DFT results

- GaAl$_{2}$N$_{3}$ (P3m1), uniaxial strain ∥ [0001]: +1%: GGA-PBEsol strain energy 1.289 meV per atom, uniaxial stress σ (positive in tension) 3.935 GPa
- RbBSe3 (P21/c), +1.6% biaxial strain in the (100) plane: r²SCAN effective mass of electrons 1.04 mₑ
- ZrWN2 (P-6m2): GGA-PBEsol DOS within ~0.2 eV of E$_{F}$ 0.388 states/eV per atom, Fermi-surface average of v$_{F}$ 6.188 10⁵ m/s
- eskolaite (Cr$_{2}$O$_{3}$), under biaxial strain of +2% in the (10-10) plane, other dimensions fixed: GGA-PBEsol calculated E$_{g}$^dir 1.440 eV; vs experiment: Cr2O3 (corundum, R-3c): smallest direct gap 3.2 eV (film, 300 K, UV-Vis-IR absorption)
- zinc-blende ZnS: BLYP V/N 21.3 Å3/atom; vs experiment: volume 19.09 Å³/atom (diffraction)
- Au$_{3}$Zn (Pm-3m), keeping the Au$_{3}$Cd lattice: GGA-PBEsol DOS within ~0.2 eV of E$_{F}$ 0.333 states/eV per atom
- Ta$_{2}$Ir (I4/mcm): PET-OMat-S (machine-learned potential) lowest zone-center optical phonon frequency (negative if imaginary) 67.80 1/cm
- Cd2HgTe3 (I-4m2), -0.8% biaxial strain in the (001) plane: PET-OMAD-S (machine-learned potential) strain energy 0.451 meV per atom, mean in-plane stress σ$_{∥}$ (positive = tensile) -0.266 GPa